Simulation summary

r²SCAN+rVV10 predicts that ZrSn2PtSe8 (zirconium tin platinum selenide) [P2/m] has a computed minimum direct band gap of 0.641 eV.
HSE06 hybrid DFT predicts that Cd3Zn5S4Se4 [P3m1] has a computed minimum direct band gap of 1.755 eV and a m_h* (harmonic average over directions) of 0.444 mₑ.
HSE12s+SOC predicts that CuAgSbO3 [Pc] has a computed minimum direct band gap of 2.741 eV.
QSGW gives Ba2MgSeO6 [Fm-3m] a computed minimum direct band gap of 3.994 eV and a median photon energy hν for optical transitions of 12.88 eV.
HSE06 hybrid DFT predicts that Ga4AlAs3Sb2 [Imm2] (at 1 gigapascals) has a computed minimum direct band gap of 1.054 eV.
r²SCAN+D3(BJ) gives C6Br6 [P2_1/c] a computed minimum direct band gap of 2.850 eV.
HSE06 hybrid DFT gives orthorhombic AgCNS [Pnnm] (-1% uniaxial strain along [001]) a computed minimum direct band gap of 3.588 eV.
HSE06 hybrid DFT gives Ba2SrSn2O7 [I4/mmm] (at 10 GPa) a computed minimum direct band gap of 4.905 eV.
GGA-PBEsol predicts that Ca2CdPSb [Cmc2_1] (under uniaxial strain of +1% in the [100] direction, other dimensions fixed) has a computed minimum direct band gap of 0.788 eV.
HSE06 hybrid DFT gives Cs3NbO4 (cesium niobium oxide) [I-42m] (in the unit cell of Rb3NbO4) a computed minimum direct band gap of 5.110 eV.
r²SCAN+D3(BJ) predicts that C10H24P2O4 [C2/m] (+2% uniaxial strain along [001], other dimensions held) has a computed minimum direct band gap of 3.826 eV.
HSE06 hybrid DFT gives BaSF [C2/m] a computed minimum direct band gap of 3.768 eV. In the lab, it shows a band gap of 2.7 eV (optical reflectance).
HSE06 hybrid DFT predicts that Mo2SSe2Te [P3m1] (+1% equibiaxial strain in (0001)) has a computed minimum direct band gap of 0.915 eV.
TASK predicts that Ag2N2C2SO [Pm] has a computed minimum direct band gap of 3.093 eV.
r2SCAN meta-GGA gives Pb2TiO4 [I4/mmm] (at 3 GPa) a computed minimum direct band gap of 1.792 eV.
HSE06+D3 gives Hf2Sn3S6Se4 [P3m1] (at 1 gigapascals) a computed minimum direct band gap of 1.972 eV and a m_h* (harmonic average over directions) of 0.332 mₑ.